DFT results

formula & space group & system & expt. & functional & result \\
\hline
Y$_3$Au$_3$Sb$_4$ & I-43d, cubic & compare: elements & volume = 23.66 Å³/atom (diffraction) & LDA & V$_0$ (LDA) 22.93 Å³/atom; LDA formation energy -0.912 eV per atom \\
Eu$_3$B$_2$N$_4$ & Immm, orthorhombic & - & - & r²SCAN & max. atomic moment 6.72 μ_B; magnetization 1.84 T; absolute spin polarisation at the Fermi level 94 %; E(lowest non-FM order) − E(FM) 15 meV per magnetic atom \\